Computed values

| Compound | Space group | Case | Functional | Remark | Result | experimental value |
|---|---|---|---|---|---|---|
| intermetallic Sc4AuZn3 | P4/mmm, No. 123 | - | PBEsol | - | volume 18 Å³/atom | - |
| SrCaAuSb | F-43m | - | PBEsol | without LO-TO splitting | top zone-centre optical mode 153 1/cm | - |
| GaAlO3 (gallium aluminum oxide) | P21/m, No. 11 | fixed ScAlO3 cell | HSE06 | - | calculated direct gap E_g,dir 4.461 eV | GaAlO3 (alloy, R-3c): band gap 6.45 eV (film, XPS energy-loss onset) |
| Ba4AsP | P4/mmm | - | MACE-MPA-0 (machine-learned potential) | - | heat of formation -0.8 eV atom⁻¹ | - |
| intermetallic Mn3Ir | Pm-3n, No. 223 | - | PBEsol | not the ground state | D(E) averaged from about 0.2 eV below to about 0.2 eV above E_F 1.307 states/eV per atom; spin polarization ratio near the Fermi energy 6.15 %; isotropic shear modulus μ (Hill approximation) 107.1 GPa; polycrystalline Young's modulus (Hill) 284.0 GPa; stiffness matrix element C11 512.9 GPa; stiffness matrix element C12 151.3 GPa | - |
| intermetallic WPt2 | I4/mmm, No. 139 | fixed TaPt2 cell | r²SCAN | - | D(E) averaged from about 0.2 eV below to about 0.2 eV above E_F 0.571 states/eV per atom; mean carrier speed at the Fermi energy 2.289 10⁵ m/s | - |
| CaCuTeF | P4/nmm, No. 129 | -0.75% (001) biaxial strain | LDA | - | E_strain 0.629 meV atom⁻¹; mean in-plane stress (negative in compression) -0.777 GPa | - |
| CsLiCdS2 (cesium lithium cadmium sulfide) | I-4m2, No. 119 | - | PBEsol | - | zero-frequency electronic refractive index (directional average) 2.179; signed birefringence (n_ε − n_ω) -0.141 | - |
| K2GeH6 | Fm-3m, No. 225 | - | AFQMC | - | cohesive energy of the solid 2.252 eV atom⁻¹ | - |
| intermetallic TiCu3 | Pm-3m, No. 221 | - | MACE-MPA-0 (machine-learned potential) | - | min. optical phonon freq. at Γ (imag. as negative) 125.0 1/cm | - |
| NbZrS3Te | P3m1, No. 156 | - | HSE06+D3(BJ) | - | calculated energy band gap 0.0 eV | - |
| intermetallic Pd4Sn | P2/m, No. 10 | - | revTPSS | - | D(E) averaged from about 0.4 eV below to about 0.4 eV above E_F 0.541 states/eV per atom | - |
| rock-salt CsF | Fm-3m | +1.6% uniaxial strain along [001], other dimensions held | LDA | - | CBM effective mass 0.40 m_e | - |
| Ca2O2Br3 | C2/m | - | PBEsol | - | transverse wave speed c_T in a polycrystalline solid 1.451 km/s; Debye temperature (elastic) 165.8 K | - |
| intermetallic Ti4Co2Al3Ga3 | I4/mmm, No. 139 | - | HSE06 | - | calculated energy band gap 0.0 eV | - |
| CaYB2O6 | R-3, No. 148 | - | r²SCAN | - | heat of formation -2.9 eV atom⁻¹ | - |
| intermetallic Ru2RhAl3 | Cmmm, No. 65 | - | PBEsol+DMFT | - | largest persistent d-electron local moment in the paramagnet 0.116 Bohr magnetons; maximum instantaneous local moment of a d shell 1.377 Bohr magnetons; m*/m_band 1.166 | - |
| Ti4Cu3Hg | I4/mmm | - | PBEsol | - | K_0 136 GPa | - |
| Cs3Au2Br (cesium gold bromide) | P4/mmm, No. 123 | - | HLE16 | - | CBM effective mass 0.57 m_e | - |
| intermetallic ScPtPdIn | F-43m, No. 216 | - | r²SCAN | without LO-TO splitting | top zone-centre optical mode 216 1/cm | - |
| Hf3STe3Se2 | P1, No. 1 | - | BEEF-vdW | - | heat of formation -1.1 eV atom⁻¹ | - |
| B2 RuAl | Pm-3m | - | HSE06 | - | D(E) averaged from about 0.2 eV below to about 0.2 eV above E_F 0.612 states/eV per atom; mean carrier speed at the Fermi energy 7.200 10⁵ m/s | - |
| CaMg2NP | P4/mmm, No. 123 | - | PET-OMat-S+D3(BJ) (machine-learned potential) | - | volume 16 Å³/atom | - |
| AgCu2AsTe4 | I-42m | - | MACE-MPA-0 (machine-learned potential) | - | isotropic shear modulus μ (Hill approximation) 11.05 GPa; polycrystalline Young's modulus (Hill) 30.43 GPa; stiffness matrix element C11 54.63 GPa; stiffness matrix element C12 38.50 GPa; stiffness matrix element C13 34.92 GPa; stiffness matrix element C33 47.25 GPa | - |